According to vdW-DF-cx, the (010) surface of HfRuSi (Pnma) (4.0 Å film) has a density of states within about 0.2 eV of the Fermi energy of 1.001 states/eV per atom.
According to HSE, the (101) face of Rh2NiAl3 (P4/mmm) (11.2 Å film) has a calculated VBM–CBM gap of 0.0 eV.
According to HISS, a neutral O vacancy in MgLa2VO6 (R-3) (30-atom cell) (remark: doubtful) has a calculated maximum gap around the Fermi energy of 1.303 eV.
At the GGA-PBEsol level, neutral Ba on the vanadium site (Ba_{V}) (6-fold site) in Ba2V5O9 (P4/mmm) (32-atom cell, from the pure elements) shows a ΔE_f of 7.1 eV.
At the r2SCAN+SOC level, the (11-20) face of NbAu2 (P6/mmm) (4.6 Å film) shows a density of states within about 0.2 eV of the Fermi energy of 1.248 states/eV per atom.
At the HSE level, Sr2SeH2 (C2/m) shows a calculated VBM–CBM gap of 3.1 eV.
According to vdW-DF-C09, Ge substituting for P (GeP) (site 2 of 2) in lithium titanium pyrophosphate (P2_1) (1 in 8) (remark: doubtful: it includes the strain energy of another functional's geometry) has a substitution energy of 0.6 eV.
At the GGA-PBEsol level, Ti substituting for Ta in Ta3Fe (Pm-3n) (1 in 24) shows a density of states within about 0.4 eV of the Fermi energy of 0.778 states/eV per atom.
According to LDA, ZrTiTe6 (P-1) (remark: doubtful: it includes the strain energy of another functional's geometry) has a formation energy of -0.6 eV/atom.
At the HISS level, Sn substituting for As in Sc4SiAsS2 (P2/m) (1 in 4) (remark: doubtful: the average over energy may be far from the value at the Fermi level itself, and can even change the other way) shows a density of states within about 0.4 eV of the Fermi energy of 0.182 states/eV per atom.
According to OFR2, a neutral Li interstitial (Li_{i}) in Li2MgRuO4 (P2/m) (32-atom cell, from the pure elements) (remark: doubtful: it includes the strain energy of another functional's geometry) has a ΔE_f of -0.7 eV.
According to r2SCAN+SOC, the (10-10) face of ScTiIr (P-62m) (15.0 Å film) has a surface energy of 2.1 J m⁻².
At the r²SCAN level, Mg2Zn4Se4TeS (Cm) shows a mean Te–neighbor distance (4 nearest neighbors) of 2.659 Å and a mean S–neighbor distance (4 nearest neighbors) of 2.416 Å.
In the lab, Zn2In2S5 (R3m) shows a volume of 22.00 Å³/atom (diffraction). According to r2SCAN+D3(BJ), Zn2In2S5 (R3m) has a cell volume per atom of 22 Å3/atom.
At the GGA-PBEsol level, Au substituting for Ni (AuNi) (site 1 of 3) in Ni7Sn (P-6m2) (1 in 21) shows a density of states within about 0.4 eV of the Fermi energy of 1.438 states/eV per atom, a DOS spin polarization near E_F of -32.49 %, a total spin moment per cell of 5.941 μB and a highest spin moment of any atom of 0.567 μB.
According to GGA-PBEsol, Ti4O (Pmmm) has a density of states within about 0.4 eV of the Fermi energy of 0.715 states/eV per atom.
At the r²SCAN level, the (100) surface of InAlS2 (I4/mcm) (7.8 Å film) shows an ionization potential of 5.2 eV.
According to r²SCAN, the (11-20) face of BaPdCuGa (R3m) (6.6 Å film) has a density of states within about 0.2 eV of the Fermi energy of 0.504 states/eV per atom.
At the r2SCAN+SOC level, the (010) surface of Sr3In4Ga2 (C2/m) (9.7 Å film) (remark: doubtful: it includes the strain energy of another functional's geometry) shows a surface energy of 0.8 J m⁻².
At the HSE level, Hf substituting for Sc (HfSc) (next to 2 As, 3 P and 1 Sb) in Sc6P3As2Sb (P-1) (1 in 18) shows a density of states within about 0.4 eV of the Fermi energy of 0.117 states/eV per atom.
At the MACE-MPA-0 (machine-learned potential) level, Nb4CoPtAl6 (P-3m1) shows a formation energy of -0.6 eV/atom.
At the HSE level, a neutral Sn-site vacancy (VSn) (next to 3 Mg and 6 Yb) in YbMgSn (P31m) (27-atom cell) (remark: 4f levels left out) shows a calculated HOMO-LUMO gap of 0.000 eV.
According to HSE, Cu4TiTe4 (I-42m) has a photon energy at which the absorption coefficient reaches 10 μm⁻¹ of 2.133 eV, a reflectance at 589 nm of 38.43 %, a 589 nm refractive index of 4.226, an optical extinction coefficient at a wavelength of 589 nm of 0.378, a 193 nm refractive index of 2.238 and an optical extinction coefficient at a wavelength of 193 nm of 2.232.
According to r²SCAN, a neutral Si vacancy in Pt5AgSi (P4/mmm) (28-atom cell) has a density of states within about 0.4 eV of the Fermi energy of 0.719 states/eV per atom.
According to optPBE-vdW, Na3Ba3As2Bi (P-62m) has a hole effective mass (harmonic mean over directions) of 0.252 m0.
According to GGA-PBEsol, a (001) slab of RhPt3In (about 8 Å thick ({110} on the underlying tetragonal axes), with Ga for the outermost In) has a work function Φ of 5.3 eV.
According to optB88-vdW, the (100) face of Hf3NbCN2 (Imm2) (11.1 Å film) has a calculated VBM–CBM gap of 0.0 eV.
At the HSE level, the (010) face of MnRh6Al5 (Cmmm) (18.9 Å film) (remark: doubtful: it includes the strain energy of another functional's geometry) shows a surface energy of 2.3 J m⁻².
At the SevenNet-0 (machine-learned potential) level, Ta11Ru (Immm) shows a formation energy of -0.1 eV/atom.
According to AM05, Pt3Pd5 (R-3m) has a density of states within about 0.4 eV of the Fermi energy of 1.671 states/eV per atom.
At the optB86b-vdW level, neutral Cd on the Sn site (CdSn) (site 2 of 2) in CdSn3Se4 (R-3m) (32-atom cell, from the pure elements) (remark: doubtful: it includes the strain energy of another functional's geometry) shows a ΔE_f of 0.1 eV.
At the r2SCAN+D3(BJ) level, As substituting for Te (AsTe) (site 2 of 2) in zirconium(IV) telluride (P6_3mc) (1 in 16) shows a substitution energy of 0.9 eV.